Computed values

Formula & Space group & Case & Theory & Remark & Average volume per atom [A^3/atom] & observed \\
\hline
monoclinic Ag$_2$ZnSiSSe$_3$ & Cm, No. 8 & under biaxial strain of -1.6% in the (100) plane & PET-OMAD-S (machine-learned potential) & - & 22.2 & - \\
monoclinic Ba$_2$LaZrO$_6$ & C2/m, No. 12 & under 12 GPa pressure & DFT-HSE06 & - & 15.2 & - \\
rhombohedral In$_3$AlP$_3$Sb & R3m, No. 160 & - & MACE-MPA-0 (machine-learned potential) & - & 27.1 & - \\
ScAlN2 & I41/amd & -1.5% biaxial strain in the (110) plane & r2SCAN+rVV10 & - & 9.7 & - \\
hexagonal TaNiSi & P$\bar{6}$m2, No. 187 & - & DFT-PBEsol & - & 13.3 & - \\
tetragonal InNi$_2$Sn & P4/mmm, No. 123 & - & r2SCAN+rVV10 & - & 15.1 & - \\
rhombohedral Hg$_6$BeS$_2$Se$_5$ & R3m, No. 160 & - & DFT-PBEsol & - & 26.1 & - \\
AlGaSb2 & P-4m2 & - & PET-OMat-S (machine-learned potential) & - & 30.1 & - \\
rhombohedral SnGe$_5$C$_2$ & R3m, No. 160 & under biaxial strain of -1.5% in the (0001) plane & DFT-HSE06 & - & 18.1 & - \\
cubic RhIn & P2$_1$3, No. 198 & - & DFT-PBEsol & - & 16.8 & RhIn (Pm-3m): volume = 16.32 Å³/atom (diffraction) \\
hexagonal Sc$_2$SbBi & P6$_3$/mmc, No. 194 & under biaxial strain of +1.5% in the (0001) plane & SevenNet-l3i5 (machine-learned potential) & - & 26.8 & - \\
monoclinic PbHgS$_2$ & C2/m, No. 12 & - & rVV10 & - & 24.6 & - \\
rhombohedral Zr$_2$Ti$_2$C$_3$ & R$\bar{3}$m, No. 166 & - & DFT-r2SCAN & - & 13.3 & - \\
trigonal HfPt$_3$S$_8$ & P$\bar{3}$m1, No. 164 & - & DFT (LDA) & doubtful: it relaxed to a cell whose proportions differ from the given one's by over 8% & 17.9 & - \\
Ta5Fe & P4/mmm & +2.4% biaxial strain in the (100) plane & HSEsol & - & 17.0 & - \\
rhombohedral Pb$_3$Sn$_2$SeTe$_4$ & R$\bar{3}$m, No. 166 & - & DFT (LDA) & - & 30.4 & - \\